Calculated properties

formula & space group & system & functional & theoretical E_gap [eV] & experimental value \\
\hline
MgCdZnO3 & P-3m1 & -1% uniaxial strain along [0001] & HSEsol & 2.63 & - \\
rhombohedral MgCdHg₃S₅ & #160 & under biaxial strain of -1.5% in the (10-10) plane & PBEsol+D3(BJ) & 0.31 & - \\
hexagonal TaNbN₂ & #174 & lattice fixed to that of TaWN₂ & MS0 & 0.00 & - \\
trigonal BaLaPd₂Ga₂ & #164 & - & WC & 0.00 & - \\
MgYAu2Hg2 & P-3m1 & on the lattice of MgYAu2Zn2 & HSE12s & 0.00 & - \\
rhombohedral In₂B₅P₃As₄ & #160 & - & r2SCAN+D4 & 0.00 & - \\
rhombohedral CsRbSn₂O₃ & #166 & - & LDA & 0.80 & - \\
orthorhombic dicalcium cuprate (Ca₂CuO₃) & #71 & under biaxial strain of -1% in the (100) plane & optB88-vdW & 0.00 & unstrained Ca2CuO3 (Immm): band gap = 1.7 eV (electron spectroscopy) \\
Ca6Al2C & C2/m & on the lattice of Ca6Al2O & PBEsol & 0.00 & - \\
orthorhombic magnesium orthogermanate (Mg₂GeO₄) & #36 & lattice fixed to that of Mg₂SiO₄ & PBEsol & 4.01 & Mg2GeO4 (spinel, Fd-3m): optical gap = 5.1 eV (film, spectroscopic ellipsometry) \\
Cs2TeO4 & I-42m & on the lattice of Rb2TeO4 & SCAN+rVV10 & 3.54 & - \\
AgAlS2 & R3m & - & PBE0 & 3.39 & AgAlS2 (I-42d): band gap = 3.13 eV (single crystal, room-temperature gap) \\